{"formula": "TiPtSi", "sg": "Pnma", "case": "(010) surface, 9.4 Å film", "xc": "PW91", "work function φ [eV]": 4.68}
{"formula": "monoclinic NbAs₂ (niobium arsenide)", "sg": "C2/m, No. 12", "case": "(100) surface plane, 8.1 Å thick", "xc": "GGA-PBEsol", "work function φ [eV]": 4.62}
{"formula": "orthorhombic YSc₂N₃ (yttrium scandium nitride)", "sg": "Immm, No. 71", "case": "(001) surface plane, 19.5 Å thick", "xc": "GGA-PBEsol", "work function φ [eV]": 3.61}
{"formula": "(100)-oriented orthorhombic TiNiGeSi surface", "sg": "Pmn2₁, No. 31", "case": "5.8 Å thick", "xc": "GGA-PBE", "work function φ [eV]": 4.44}
{"formula": "Hf2Au", "case": "(110) film, about 9 Å thick, with Cu for the outermost Au", "xc": "optB88-vdW", "work function φ [eV]": 3.33}
{"formula": "(010)-oriented orthorhombic NiGe surface", "case": "3.5 Å thick", "xc": "DFT-LDA", "work function φ [eV]": 4.74}
{"formula": "CoWP", "sg": "Pnma", "case": "(001) surface, 10.1 Å film", "xc": "GGA-PBE", "work function φ [eV]": 4.34}
{"formula": "tetragonal ScAg₂ intermetallic", "sg": "I4/mmm, No. 139", "case": "(001) surface plane, 17.9 Å thick", "xc": "optB88-vdW", "work function φ [eV]": 4.34}
{"formula": "orthorhombic TaNb intermetallic", "sg": "Cmmm, No. 65", "case": "(010) surface plane, 9.3 Å thick", "xc": "GGA-PBE", "work function φ [eV]": 4.81}
{"formula": "Ni3Sn", "sg": "P63/mmc", "case": "(0001) surface, 10.5 Å film", "xc": "r2SCAN meta-GGA", "work function φ [eV]": 4.77}
{"formula": "orthorhombic Co₃Pd intermetallic", "sg": "Imm2, No. 44", "case": "(100) surface plane, 5.1 Å thick", "xc": "r2SCAN meta-GGA", "work function φ [eV]": 4.44}
{"formula": "(111)-oriented face-centered cubic Pd surface", "case": "11.2 Å thick", "xc": "GGA-PBE", "work function φ [eV]": 5.23, "lab value": "work function 5.55 eV ((111) face)"}
{"formula": "trigonal PtNiAl₃ intermetallic", "sg": "P3m1, No. 156", "case": "(11-20) surface plane, 4.1 Å thick", "xc": "GGA-PBEsol", "work function φ [eV]": 4.58}
{"formula": "TiTaSi2", "sg": "Immm", "case": "(100) surface, 8.9 Å film", "xc": "WC", "work function φ [eV]": 4.08}
{"formula": "orthorhombic HfZr₂TiN₂ (hafnium zirconium titanium nitride)", "sg": "Amm2, No. 38", "case": "(010) surface plane, 15.2 Å thick", "xc": "optB88-vdW", "work function φ [eV]": 2.81}
{"formula": "(100)-oriented tetragonal BaFe₂PAs surface", "sg": "I4mm, No. 107", "case": "7.7 Å thick", "xc": "r2SCAN meta-GGA", "remark": "doubtful", "work function φ [eV]": 3.74}
{"formula": "CdO", "sg": "Fm-3m", "case": "(001) surface, 11.6 Å film", "xc": "DFT-LDA", "remark": "doubtful", "work function φ [eV]": 5.19}
{"formula": "WMoSi4", "case": "(100) film, about 9 Å thick ({110} on the underlying tetragonal axes)", "xc": "GGA-PBE", "work function φ [eV]": 4.28}
{"formula": "SnGeSiN₄", "case": "film, in (100) orientation,, film thickness ~14 Å, plane indexed on the ordered lattice, Pb replacing the outermost Sn atoms", "xc": "GGA-PBEsol", "work function φ [eV]": 5.31}
{"formula": "orthorhombic PdSn₄ intermetallic", "sg": "Ccce, No. 68", "case": "(110) surface plane, 8.6 Å thick", "xc": "GGA-PBE", "work function φ [eV]": 4.18}
{"formula": "hexagonal HfWN₂ (hafnium tungsten nitride)", "sg": "P-6m2, No. 187", "case": "(11-20) surface plane, 4.4 Å thick", "xc": "GGA-PBEsol", "work function φ [eV]": 4.07}
{"formula": "(0001)-oriented hexagonal NbSi₂ surface", "case": "8.8 Å thick", "xc": "r2SCAN meta-GGA", "work function φ [eV]": 3.98, "lab value": "NbSi2 (P6222): work function 4.18 eV (298 K)"}
{"formula": "(010)-oriented orthorhombic CoNiGeSi surface", "sg": "Pmc2₁, No. 26", "case": "11.8 Å thick", "xc": "GGA-PBE", "work function φ [eV]": 4.30}
{"formula": "Zn2BVAs4", "sg": "I-4", "case": "(100) surface, 13.4 Å film", "xc": "GGA-PBEsol", "work function φ [eV]": 4.67}